HISS run on NbAlW10 (#2) finished: density of states within about 0.4 eV of the Fermi energy = 0.375 states/eV per atom
PBEsol run on ordered LiCd0.5Zn0.5Sb (#160) finished: volume per atom = 23 Å³/atom
HSE06 run on LiAlSe2 (I-42d) finished: calculated electronic band gap = 4.0 eV [measured: LiAlSe2 (Pna21): band gap 3.6 eV (powder, optical band gap)]
LDA run on ordered Ga0.75Al0.25As (#156) finished: E_f = -0.4 eV per atom